First-principles data

crystal & symmetry & case & measured & method & remark & average volume per atom [Å3/atom] \\
\hline
Li2AgBi & F-43m & - & volume 19.10 Å³/atom (diffraction) & PET-OMat-S (machine-learned potential) & - & 20.1 \\
ordered GaAs$_{0.75}$Sb$_{0.25}$ & Cm & - & - & PET-OMat-S (machine-learned potential) & - & 25.3 \\
Ge$_3$C & P3m1 & at p = 4 GPa & - & DFT (LDA) & - & 16.0 \\
FeNiB2 & Pmc21 & - & - & DFT-PBE & - & 7.9 \\
ordered Ga$_{0.5}$Al$_{0.5}$P & Cm & (001) in-plane biaxial strain of +1.6% & - & DFT-PBEsol & - & 20.7 \\
germanium & - & - & volume 22.63 Å³/atom (298 K, diffraction) & DFT-PBE & - & 23.8 \\
vanadium(II) sulfide & P$\bar{6}$m2 & - & VS (P63/mmc): volume 14.21 Å³/atom (diffraction) & MS2 & - & 13.2 \\
WSiC$_2$ & P6$_3$mc & (0001) in-plane biaxial strain of -1% & - & DFT-PBEsol & - & 11.4 \\
ordered Cs$_{0.5}$Li$_{0.5}$PbCl$_3$ & P4/mmm & - & - & DFT (LDA) & - & 33.3 \\
WMo2ReS8 & Pmm2 & -2.4% uniaxial strain along [010] & - & rev-vdW-DF2 & - & 17.4 \\
rhombohedral barium titanium oxide & - & - & volume 12.84 Å³/atom (diffraction) & rigid-ion Morse (force field) & doubtful & 12.8 \\
Cd$_2$PdIn & F$\bar{4}$3m & - & - & WC & - & 18.6 \\